Rb3NbO8 (I-42m)
functional: DFT-PBE
lattice constant a: 7.182 Å
lattice constant c: 8.264 Å
density: 3.719 g/cm³
mean distance to the nearest neighbour: 1.895 Å
experimental value: a = 7.061, c = 8.063 Å (single crystal, single-crystal X-ray diffraction)

PtCu3Al8 (C222), (100) biaxial strain, ε = -1%
functional: DFT-PBEsol
lattice constant a: 4.946 Å
lattice constant b: 8.397 Å
lattice constant c: 8.507 Å
density: 5.654 g/cm³
mean distance to the nearest neighbour: 2.528 Å
shortest distance from Cu to its first shell of neighbours: 2.473 Å

Cs2Cu3ZrF12 (R-3m)
functional: DFT-PBE
lattice constant a: 7.239 Å
lattice constant c: 21.21 Å
density: 4.013 g/cm³
mean distance to the nearest neighbour: 2.108 Å
experimental value: a = 7.156, c = 20.447 Å (292 K, diffraction)

AlSbO4 (P3_121), at 1.5 gigapascals
functional: DFT-PBE
lattice constant a: 5.188 Å
lattice constant c: 11.87 Å
density: 3.831 g/cm³
mean distance to the nearest neighbour: 1.787 Å
shortest distance from Al to another atom: 1.764 Å

Ba3Fe2WO9 (P6_3mc)
functional: PBE+U
lattice constant a: 5.828 Å
lattice constant c: 14.33 Å

Mo4SSe7 (Pm), (001) biaxial strain, ε = +1.5%
functional: r2SCAN+D3(BJ)
lattice constant a: 5.772 Å
lattice constant b: 3.334 Å
lattice constant c: 12.86 Å
density: 6.501 g/cm³
mean distance to the nearest neighbour: 2.505 Å
shortest distance from S to its first shell of neighbours: 2.415 Å

Ge2SeTe (R-3m)
functional: DFT-PBE
lattice constant a: 4.132 Å
lattice constant c: 20.18 Å
density: 5.873 g/cm³
mean distance to the nearest neighbour: 2.889 Å
shortest distance from Te to its first shell of neighbours: 2.983 Å
longest distance from Te to its first shell of neighbours: 2.983 Å

AgCuAu2Sn2 (Immm)
functional: DFT-PBE
lattice constant a: 4.028 Å
lattice constant b: 4.277 Å
lattice constant c: 13.85 Å
density: 11.18 g/cm³
mean distance to the nearest neighbour: 2.777 Å
shortest distance from Sn to its first shell of neighbours: 2.790 Å

ZrTiN2O (Cm), at 20 gigapascals
functional: DFT-PBEsol
lattice constant a: 12.80 Å
lattice constant b: 3.097 Å
lattice constant c: 7.790 Å
density: 6.037 g/cm³
mean distance to the nearest neighbour: 1.987 Å
shortest distance from N to its first shell of neighbours: 1.878 Å

Sr2TiNbO6 (I4/m), (001) biaxial strain, ε = +1.5%
functional: DFT-PBEsol
lattice constant a: 5.663 Å
lattice constant c: 7.872 Å
density: 5.420 g/cm³
mean distance to the nearest neighbour: 2.127 Å
shortest distance from Ti to its first shell of neighbours: 1.953 Å
longest distance from Ti to its first shell of neighbours: 1.998 Å

Sc2InN3 (P-3m1)
functional: DFT (LDA)
lattice constant a: 3.186 Å
lattice constant c: 15.51 Å
density: 6.008 g/cm³
mean distance to the nearest neighbour: 2.240 Å

Al3As2Sb (Imm2), +0.8% uniaxial strain along [100]
functional: DFT-PBEsol
lattice constant a: 4.167 Å
lattice constant b: 12.39 Å
lattice constant c: 5.811 Å
density: 3.903 g/cm³
mean distance to the nearest neighbour: 2.493 Å
shortest distance from Sb to its first shell of neighbours: 2.632 Å